Q: What does hybrid DFT (HSE06) give for MgZn2S3(010) surface [Imm2, No. 44] (11.6 Å film)?
A: The electron affinity is 3.35 eV.

Task: estimate the r2SCAN+rVV10 result for Ni4Mn3Fe [I4/mmm, No. 139] (remark: doubtful: it relaxed to a cell whose proportions differ from the given one's by over 8%).
Answer: net moment 2.25 μB/atom

Task: estimate the DFT-PBEsol result for HfPtSi2 [Pmn21, No. 31].
Answer: density of states within about 0.4 eV of the Fermi level 0.342 states/eV per atom

Q: What does SevenNet-l3i5+D3(BJ) (machine-learned potential) give for I substituting for Te in Cd2SeTe [P3m1] (1 in 9)?
A: The substitution energy is -0.59 eV.

Q: What does PET-OMAD-S (machine-learned potential) give for Zr2NbIn [P4/mmm, No. 123]?
A: The volume is 20.6 Å³/atom.

Task: estimate the DFT (LDA) result for Te substituting for W in 2H-WS2 [P63/mmc] (1 in 8).
Answer: substitution energy 6.18 eV

Task: estimate the DFT (r2SCAN) result for In3Se2S2(110) surface [C2/m, No. 12] (11.1 Å film).
Answer: surface energy 0.44 J/m2

Task: estimate the optB88-vdW result for Rh substituting for V in LaVO4 [P21/c] (1 in 4).
Answer: computed widest gap near the Fermi level 0.990 eV and computed gap between filled and empty levels 0.990 eV
When undoped LaVO4 (monoclinic monazite, P21/c) is measured, the band gap is 3.4 eV (powder, 300 K, diffuse reflectance).

Task: estimate the TM result for Sn3Se4 [C2/m, No. 12] (remark: doubtful: it includes the strain energy of another functional's geometry).
Answer: energy of formation -0.41 eV/atom

Task: estimate the hybrid DFT (HSE06) result for a neutral indium-on-lanthanum antisite defect (14-fold site) in La9In3C2 [P-3m1, No. 164] (28-atom cell, from the pure elements) (remark: doubtful: it includes the strain energy of another functional's geometry).
Answer: defect formation energy 0.94 eV

Task: estimate the r2SCAN+rVV10 result for molybdenum replacing aluminum in rhombohedral LaAlO3 [R-3c, No. 167] (1 in 8).
Answer: computed widest gap near the Fermi level 2.433 eV and computed gap between filled and empty levels 1.911 eV
In the lab, undoped LaAlO3 (perovskite, R-3c) shows a band gap of 5.6 eV.

Q: What does DFT (r2SCAN) give for Co7Pt6(10-11) surface [R-3m, No. 166] (12.1 Å film)?
A: The net moment is 1.25 μB/atom.

Task: estimate the DFT (r2SCAN) result for VTaC2 [P3].
Answer: lattice constant a 5.179 Å and lattice constant c 5.809 Å

Task: estimate the DFT (r2SCAN) result for a neutral zirconium-on-antimony antisite defect (site 1 of 2) in Zr3Pd4Sb4 [I-42m, No. 121] (33-atom cell).
Answer: mean outward shift of the defect site's first shell of neighbours -0.096 Å and largest shift of a host atom 0.126 Å

Q: What does DFT (r2SCAN) give for silicon replacing aluminum (site 2 of 2) in Ag3CuAl2 [P3m1, No. 156] (1 in 8)?
A: The density of states within about 0.4 eV of the Fermi level is 0.303 states/eV per atom.

Task: estimate the SevenNet-0+D3(BJ) (machine-learned potential) result for the (010) surface of InAl4As2Sb3 [Cm] (6.4 Å film).
Answer: surface energy 0.64 J/m2